Simulation summary

formula; symmetry; system; theory; computed band gap [eV]; measured
orthorhombic tridymite (silica); C222₁; (1 1 0) slab, 13.0 Å film; HSE06@PBE; 3.9; SiO2 (P3221): optical gap 8.5 eV (the onset of absorption, not the exciton's peak, at 80 K, by optical absorption, on a single crystal)
SiSn; P63/mmc; (0001) surface, 20.7 Å film, hydrogen-capped; PBE+D3; 0.5; -
Sn₅GeC₆; P31m; -; GGA-PBEsol; 1.2; -
ordered InTe₀.₅S₀.₅; P3m1; -; HSE06 hybrid DFT; 0.5; -
Ruddlesden-Popper barium orthoplumbate (0 0 1) surface; I4/mmm; 13.3 Å film; optB88-vdW; 1.5; bulk Ba2PbO4 (I4/mmm): band gap 1.45 eV (powder, diffuse reflectance)
beta-Si3N4; P63/m; (0001) surface, 7.3 Å film; HSE06@PBE; 3.3; bulk Si3N4 (amorphous): band gap 5.0 eV (stoichiometric)
FeCoPd₂; Pmmm; -; r2SCAN meta-GGA; 0.0; -
CuHfZr; C2/m; -; GGA-PBEsol; 0.0; -
Ga₄P₂SbAs; I4̄; -; HSE06@PBE; 1.4; -
HgAl₂Se₄; C2; -; PW91; 1.6; -
CoPtGeSi (1 0 0) surface; P2₁; 9.6 Å film; r2SCAN meta-GGA; 0.0; -
titanium monosilicide (0 1 0) surface; Cmmm; 12.5 Å film; GGA-PBE; 0.0; bulk TiSi (Pnma): band gap 0 eV (metallic, no gap)
ordered Si₀.₃₇₅Ge₀.₆₂₅; P4̄3m; -; GGA-PBE; 0.3; -
tetragonal YBa2Cu3O6; P4/mmm; (101) surface, 11.1 Å film; r2SCAN meta-GGA; 0.0; bulk YBa2Cu3O6 (P4/mmm): optical gap 1.5 eV (single crystal, 300 K, approximate absorption edge, reflectance-derived optical conductivity)
HfTi2N3; I4/mmm; (110) surface, 4.3 Å film; GGA-PBE; 0.0; -
silver subfluoride (Ag₂F); -; (112̄0) slab, 5.9 Å film; r2SCAN meta-GGA; 0.0; bulk Ag2F (hexagonal, P-3m1): band gap 0 eV (a metal, no gap)
niobium-tin (1 1 1) surface; Pm3̄m; 7.2 Å film; GGA-PBE; 0.0; bulk Nb3Sn (A15, Pm-3n): band gap 0 eV (a metal, no gap)
Al6O; R-3m; -; WC; 0.0; -
BeCd2SSe2; Imm2; -; GGA-PBE; 1.1; -
CrSi; P213; -; r2SCAN meta-GGA; 0.0; band gap 0 eV (metallic, no gap)
ScSbSe₂Te; R3m; isolated sheet, 1 layer; PBE+D3(BJ); 0.6; -
ordered GeTe₀.₅Se₀.₅; -; isolated sheet; GGA-PBE; 1.0; -
Na₃AgTa₂Sb₂O₁₂; R3; -; mBJ; 2.2; -
MgO; Pm-3n; -; PBE+D3(BJ); 3.0; MgO (magnesia, Fm-3m): band gap 7.8 eV
Al₂InGa₃As₆; P31m; -; HSE06+D4; 1.3; -
YAl3F12; Im-3m; -; r2SCAN meta-GGA; 8.0; -
marcasite-type RuP2; Pnnm; (110) surface, 7.7 Å film; HSEsol; 0.0; bulk RuP2 (Pnnm): band gap 1.0 eV (powder, 300 K, handbook value)
Li₂AgP (0001) surface; P6₃/mmc; 19.0 Å film; revPBE; 0.0; -
InN; F-43m; (110) surface, 10.6 Å film; HSE06 hybrid DFT; 1.1; bulk InN (zincblende, F-43m): band gap 0.61 eV (direct)
hexagonal sodium phosphide (0001) surface; P6₃/mmc; 4.4 Å film; GGA-PBE; 0.5; -
alpha-germanium selenide; -; isolated sheet, 2 layers; HSE06@PBE; 1.5; GeSe (Pnma): band gap 1.26 eV (nanostructure, 4 layers, diffuse reflectance)
indium arsenide; -; film with its surfaces parallel to the (110) planes, about 13 Å thick; GGA-PBE; 0.6; -